Simulation summary

[DFT-PBE] In3Ga3Al2N8 (space group Cm, #8), under biaxial strain of -1.5% in the (100) plane: cell volume per atom = 12.7 A^3/atom
[DFT (r2SCAN)] hexagonal WSi2 (space group P6222, #180), under biaxial strain of +1% in the (11-20) plane: cell volume per atom = 13.6 A^3/atom [experiment: unstrained WSi2 (I4/mmm): volume = 13.48 Å³/atom (diffraction)]
[MACE-MPA-0 (machine-learned potential)] klockmannite CuSe: cell volume per atom = 20.6 A^3/atom [experiment: volume = 19.31 Å³/atom (diffraction)]
[DFT (r2SCAN)] KLaZr2O6 (space group Fm-3m, #225): cell volume per atom = 14.2 A^3/atom
[DFT-PBE] rhombohedral BaTiO3 (space group R3m, #160): cell volume per atom = 13.5 A^3/atom [experiment: volume = 12.84 Å³/atom (diffraction)]
[GFN1-xTB (tight binding)] Ga2AlP3 (space group I-4m2, #119), +0.5% [100] uniaxial strain: cell volume per atom = 22.2 A^3/atom
[PET-OMat-S (machine-learned potential)] WHfO4 (space group Cmmm) (remark: doubtful: it relaxed to a cell whose proportions differ from the given one's by over 8%): cell volume per atom = 12.6 A^3/atom
[PET-MAD-S 1.6 (machine-learned potential)] Ru2Si (space group P63/mmc, #194), P = 6 GPa: cell volume per atom = 12.8 A^3/atom
[DFT (r2SCAN)] Y2Sc2AlInN6 (space group P2/m, #10): cell volume per atom = 12.3 A^3/atom
[PET-OMat-S+D3(BJ) (machine-learned potential)] HfCl4 (space group P2/c, #13), under biaxial strain of -1.5% in the (001) plane: cell volume per atom = 26.9 A^3/atom [experiment: unstrained HfCl4 (P2/c): volume = 27.35 Å³/atom (diffraction)]
[PET-OMat-S (machine-learned potential)] RuBC (space group P63mc, #186): cell volume per atom = 8.5 A^3/atom
[DFT-PBE] ScSnSe2I (space group I-4m2, #119), +2% [001] uniaxial strain: cell volume per atom = 34.5 A^3/atom
[DFT-PBE] Sn4GeC3 (space group P-43m, #215): cell volume per atom = 19.4 A^3/atom
[PET-OMat-S+D3(BJ) (machine-learned potential)] In3Se2S (space group Cm, #8): cell volume per atom = 28.3 A^3/atom
[PET-OMat-S (machine-learned potential)] Lu2CdSe4 (space group Fd-3m), +1% biaxial strain in the (110) plane: cell volume per atom = 28.5 A^3/atom
[DFT-PBEsol] CrO (space group P42/mmc, #131), under biaxial strain of -0.8% in the (001) plane: cell volume per atom = 10.7 A^3/atom